With r2SCAN, we obtain for As1 Te2 Zr2 [R-3m] a solar absorptivity of a planar surface of 56 %, a localized surface plasmon resonance quality factor −ε1/ε2 at 633 nm of 0.00, a spectral reflectance at 633 nm of 40 %, a 633 nm reflectivity contrast between light polarizations of 16 points and an Ep,mid/Ep,max of the three principal plasma energies of 1. Calculations on Cu1 K1 P2 Se5 [P21/c] with r²SCAN+rVV10 yield a D_calc of 4.06 g/cc, a decomposition energy (negative if stable) of -21 meV atom⁻¹ and an E_coh per atom of 3.29 eV per atom. With r2SCAN, we obtain for Ga1 Mg3 [Pm-3m] a formation energy per atom of -0.08 eV per atom. With r²SCAN+rVV10, we obtain for Cs1 I5 Sn2 [I4/mcm] (remark: or more) a m*e along the heaviest axis of 50 m₀. With r²SCAN+rVV10, we obtain for C2 Mg1 N2 S2 [C2/m] a min. optical phonon freq. of 125 cm^-1, a maximum zone-center phonon frequency with LO-TO splitting of 2235 cm^-1, a combined spectral width of the hyperbolic regions of 218 cm^-1 and a lowest polar phonon frequency of 149 cm^-1. Calculations on Br1 Cl1 Pb1 [Pnma] with HSE06 yield a computed minimum direct energy gap of 4.43 eV. With r2SCAN, we obtain for Yb [Fm-3m] a magnetic moment of 0.00 Bohr magnetons per atom. With DD-r²SCANH with spin-orbit coupling, we obtain for Au1 Na3 S2 [R-3c] an offset of the lowest direct gap above the band gap computed with DD-r²SCANH of 0.37 eV. Calculations on delafossite AgScO2 [R-3m] (temperature: 300, grain: 20, mass of: Ag, mass: 197.0) with Boltzmann equation in r²SCAN, with Ag's mass set to 197 yield a wave-like tunneling fraction of the lattice thermal conductivity at 300 K from the Boltzmann transport equation in r2SCAN with the mass of one element altered of 1 %, a r2SCAN BTE 4ph share of heat-carrying phonon scattering at T = 300 K with mass substitution on one element of 14 %, a κ-weighted median phonon MFP at 300 K with mass substitution on one element (Boltzmann transport, r2SCAN meta-GGA) of 63.6 nm and a κl,avg (T = 300 K, grain size 20 nm, BTE/r2SCAN, mass of one species altered) of 7.78 W/(m K). Calculations on Au1 Rh1 Th2 [P21/m] with r2SCAN yield a D_calc of 12.68 g/cc, a decomposition energy (negative if stable) of -6 meV atom⁻¹, an E_coh per atom of 6.03 eV per atom and a DOS(EF) of 0.69 per eV per atom. Calculations on CaHI [P4/nmm] with r2SCAN yield a high-frequency dielectric constant used as input to AMSET of 4.2, a valence-band deformation potential of 2.6 eV, a peak p-type ZT at 300 K with an assumed lattice thermal conductivity of 0.12, a hole drift mobility along the second-best axis at T = 300 K from AMSET of 8 cm2/V·s, a relative contribution of polar optical phonons to hole scattering in the pure crystal at 300 K of 97 % and a hole conductivity σp from AMSET (10¹⁹ holes/cm³, 300 K) of 39 S/cm. Calculations on Al1 Y1 [Pm-3m] with PBEsol yield an electron-phonon resistivity at 300 K of 20.4 μΩ-cm. Calculations on Ge2 Li1 N3 [Cmc21] with evGW0 yield a computed E_gap of 5.02 eV. As measured, it has a band gap of 4.16 eV. With r2SCAN, we obtain for ottemannite (Sn2S3) a magnetic moment of 0.00 Bohr magnetons per atom. Calculations on CrB-type YGe [Cmcm] with r2SCAN yield a r.m.s. velocity on the Fermi surface of 5.50 10⁵ m/s and a largest plasma frequency divided by the smallest of 2.83. Calculations on double perovskite Ba2MgMoO6 (element: Mo) with PBEsol+U+V yield an average Hubbard interaction ⟨U⟩ by the linear-response (LR) method of 4.81 eV, an average metal–ligand intersite Hubbard V from linear response of 1.63 eV and a d character of the VBM (PBEsol+U+V) of 0.0 %.